{"formula": "Sn₄S₃Se₄Te", "sg": "Pm, no. 6", "xc": "HSE06+D3(BJ)", "theoretical largest energy gap near the Fermi level [eV]": 0.273, "theoretical E_gap (HOMO-LUMO) [eV]": 0.273}
{"formula": "Pd₄NiIn₅(110) surface", "sg": "P4/mmm, no. 123", "case": "6.8 Å film", "xc": "HSE06 hybrid DFT", "work function [eV]": 4.43}
{"formula": "In₃AsSSe₂(100) surface", "sg": "Pmn2₁, no. 31", "case": "8.2 Å film", "xc": "HISS", "theoretical minimum direct energy gap [eV]": 2.295}
{"formula": "HgS", "sg": "Pnma", "xc": "rev-vdW-DF2", "bulk elastic modulus [GPa]": 23, "expt.": "HgS (cinnabar): bulk modulus = 19.4 GPa (isothermal, powder XRD)"}
{"formula": "Sr5Se4Te", "sg": "I4/m", "case": "(100) surface, 5.0 Å film", "xc": "HSE06 hybrid DFT", "theoretical energy band gap [eV]": 3.20}
{"formula": "CdHg2ZnS4", "sg": "R3m", "case": "neutral S vacancy (next to 1 Hg and 3 Zn), 32-atom cell", "xc": "GW (G0W0@HSE06)", "theoretical largest energy gap near the Fermi level [eV]": 1.700, "theoretical E_gap (HOMO-LUMO) [eV]": 1.700}
{"formula": "TlC4O2F2", "sg": "P-1", "case": "P substituting for O (site 2 of 2), 12.5% P", "xc": "HSE06 hybrid DFT", "remark": "doubtful", "theoretical largest energy gap near the Fermi level [eV]": 1.071}
{"formula": "infinite-layer CaFeO₂", "sg": "P4/mmm, no. 123", "xc": "r2SCAN meta-GGA", "density ρ [g cm⁻³]": 4.547, "average nearest-neighbour interatomic distance [angstrom]": 2.267, "mean interatomic distance between calcium and its 6 nearest neighbouring atoms [angstrom]": 2.269, "mean interatomic distance between iron and its 6 nearest neighbouring atoms [angstrom]": 2.269}
{"formula": "CaGeO₃ perovskite(100) surface", "sg": "Pnma, no. 62", "case": "10.6 Å film", "xc": "r²SCAN+rVV10", "electron affinity (EA) [eV]": 4.25}
{"formula": "Pt₅Se₈Te₂", "sg": "P-1, no. 2", "xc": "r2SCAN meta-GGA", "near-Fermi-level density of states (DOS, window half-width ≈ 0.4 eV) [states/eV per atom]": 0.263}
{"formula": "PbCl2-type EuCl₂", "case": "Vac_Cl⁰ center (3-fold site), 24-atom cell", "xc": "GGA-PBEsol", "total spin magnetic moment of the cell [μ_B]": 57, "max. atomic spin moment ms [μ_B]": 6.923}
{"formula": "Ta3WSe8", "sg": "Cm", "xc": "mBEEF", "near-Fermi-level density of states (DOS, window half-width ≈ 0.4 eV) [states/eV per atom]": 0.434}
{"formula": "Ga₃Al₄P₂As₅", "sg": "I-4m2, no. 119", "case": "Vac_Ga⁰ center (next to 2 As and 2 P), 28-atom cell", "xc": "r2SCAN meta-GGA", "theoretical largest energy gap near the Fermi level [eV]": 1.292, "theoretical E_gap (HOMO-LUMO) [eV]": 0.000}
{"formula": "Nb4N5", "sg": "I4/m", "xc": "r²SCAN+SOC", "near-Fermi-level density of states (DOS, window half-width ≈ 0.4 eV) [states/eV per atom]": 0.223}
{"formula": "ScHf₅N₅", "sg": "P-1, no. 2", "case": "O_N center (site 2 of 3), 1 in 15", "xc": "vdW-DF-cx", "near-Fermi-level density of states (DOS, window half-width ≈ 0.4 eV) [states/eV per atom]": 0.332}
{"formula": "RbGdTe₄(100) surface", "sg": "P4/nbm, no. 125", "case": "6.8 Å film", "xc": "r2SCAN meta-GGA", "max. atomic spin moment ms [μ_B]": 6.808}
{"formula": "Y₈ZnP₃Te₄", "sg": "R-3m, no. 166", "case": "Pᵢ⁰ center, 32-atom cell", "xc": "r2SCAN meta-GGA", "maximum host-atom displacement [angstrom]": 2.491}
{"formula": "MgPd₃Au₃", "sg": "P6₃/m, no. 176", "case": "Cu_Pd center, 1 in 12", "xc": "HSE06 hybrid DFT", "near-Fermi-level density of states (DOS, window half-width ≈ 0.4 eV) [states/eV per atom]": 0.246}
{"formula": "Rb₂CuF₅", "sg": "P4/mmm, no. 123", "case": "Vac_Rb⁰ center, 32-atom cell, from the pure elements", "xc": "r2SCAN meta-GGA", "formation enthalpy [eV]": 6.78}
{"formula": "tolovkite (IrSbS)", "sg": "P213", "case": "(001) surface, 15.1 Å film", "xc": "GGA-PBEsol", "ionization energy [eV]": 4.99}
{"formula": "In3Al2PAs4", "sg": "Imm2", "xc": "SevenNet-0 (machine-learned potential)", "bulk elastic modulus [GPa]": 53}
{"formula": "Ba₂InSbSe₅", "sg": "P2₁, no. 4", "case": "Cl_Se center (next to 1 In and 2 Sb), 1 in 20", "xc": "HSE06 hybrid DFT", "remark": "doubtful: the cells may differ in a second way, such as a distortion that only some of them made, so their differences needn't come from the stated change", "theoretical largest energy gap near the Fermi level [eV]": 1.251, "theoretical E_gap (HOMO-LUMO) [eV]": 0.000, "expt.": "undoped Ba2InSbSe5 (Cmc21): band gap = 1.92 eV (powder)"}
{"formula": "Pu₂AsP", "sg": "P4/mmm, no. 123", "xc": "HSE12s", "near-Fermi-level density of states (DOS, window half-width ≈ 0.4 eV) [states/eV per atom]": 0.591, "DOS spin polarization near EF [%]": 92.36, "max. atomic spin moment ms [μ_B]": 4.779}
{"formula": "Au₅Ga₂Ge₂(110) surface", "sg": "C2/m, no. 12", "case": "10.5 Å film", "xc": "BEEF-vdW", "near-Fermi-level density of states (DOS, window half-width ≈ 0.2 eV) [states/eV per atom]": 0.355}